YZn2Sn2 (space group No. 63) by LDA (remark: doubtful) => density of states within about 0.2 eV of the Fermi level 0.238 states/eV per atom
Hf2PSe2 (space group No. 12) by r2SCAN+D3(BJ) => lattice constant a 6.388 Å, lattice constant b 3.689 Å, lattice constant c 9.447 Å, density 8.358 g/cm³, mean distance to the nearest neighbour 2.625 Å, mean distance from Se to its 3 nearest neighbours 2.655 Å
Hf2Co6B, (111) film, about 9 Å thick (on the ordered crystal's own axes) by vdW-DF-cx => work function 4.7 eV
Ba4Te2PS7 (space group No. 1), large pair separation by HSE06 (remark: doubtful: the reference from which the result counts may be unsound) => interaction energy of the pair (negative for attraction) -2.533 eV
SrPt2As2 (001) surface (space group No. 14), slab thickness = 13.3 Å by PBEsol => work function 4.0 eV
Sn3Ge3Si4 (space group No. 8), As(Ge) (next to 1 Ge, 1 Si and 2 Sn), 1 out of 9 by SevenNet-l3i5 (machine-learned potential) => substitution energy 0.2 eV
Y5InSe4 (space group No. 87) by MS-B86bl (remark: doubtful: it includes the strain energy of another functional's geometry) => formation energy -1.6 eV/atom
Y2RuNi (space group No. 225) by r2SCAN+rVV10 => density of states within about 0.2 eV of the Fermi level 0.528 states/eV per atom, mean Fermi velocity 4.205 10⁵ m/s
KMnTe2 (100) surface (space group No. 119), slab thickness = 4.3 Å by PBEsol => work function 4.6 eV
Ba2CdTeO6 (space group No. 225) by HISS+SOC => calculated band gap 4.0 eV [experiment: Ba2CdTeO6 (I4/m): band gap = 3.3 eV (powder, diffuse reflectance)]
Ir2RhAl8 (space group Immm), (001) surface, 17.1 Å film by PBEsol => surface energy 1.9 J/m2
Ag2CuAl2 (space group No. 166) by HISS => density of states within about 0.2 eV of the Fermi level 0.218 states/eV per atom
Cu2ZnGeSe3Te (space group No. 38) by PET-OMat-S (machine-learned potential) => bulk modulus 56 GPa
Y3NiGa3Sn2 (10-10) surface (space group No. 189), slab thickness = 6.2 Å by HSE03 (remark: doubtful: it includes the strain energy of another functional's geometry) => surface energy 0.9 J/m2
Ta2W (10-10) surface (space group No. 164), slab thickness = 7.9 Å by HSE06 (remark: doubtful: it includes the strain energy of another functional's geometry) => surface energy 3.4 J/m2
Nb2W2Se5Te3 (space group P1), P substituting for Te (site 3 of 3), 1 in 6 by rev-vdW-DF2 => substitution energy 0.4 eV